Task: estimate the r²SCAN result for ZrNb3C4 (R-3m).
Answer: shear modulus 205 GPa and Young's modulus 498 GPa

Q: What does r²SCAN give for Nd2ThSi4 (Immm)?
A: The shear modulus is 57 GPa and the Young's modulus is 142 GPa.

Q: What does r2SCAN+U give for SrV3O9 (C2221)?
A: The shear modulus is 11 GPa and the Young's modulus is 30 GPa.

Q: What does r²SCAN give for C14 ZrFe2 (P63/mmc)?
A: The shear modulus is 82 GPa and the Young's modulus is 205 GPa.
Experiment gives ZrFe2 (C15 Laves, Fd-3m) a shear modulus of 75.6 GPa (polycrystal, corrected for porosity, ultrasonic pulse-echo). Experiment gives ZrFe2 (Fd-3m) a Young's modulus of 186 GPa (polycrystal, sound velocities).

Q: What does r2SCAN+U+rVV10 give for BaCuB2O5 (C2)?
A: The shear modulus is 27 GPa and the Young's modulus is 71 GPa.

Q: What does r2SCAN+rVV10 give for HgIn2Se4 (I-4)?
A: The shear modulus is 16 GPa and the Young's modulus is 41 GPa.

Q: What does r²SCAN give for Ag2GaBO4 (I-4)?
A: The shear modulus is 34 GPa and the Young's modulus is 94 GPa.

Q: What does r²SCAN give for Ni2Zn11 (I-43m)?
A: The shear modulus is 55 GPa and the Young's modulus is 142 GPa.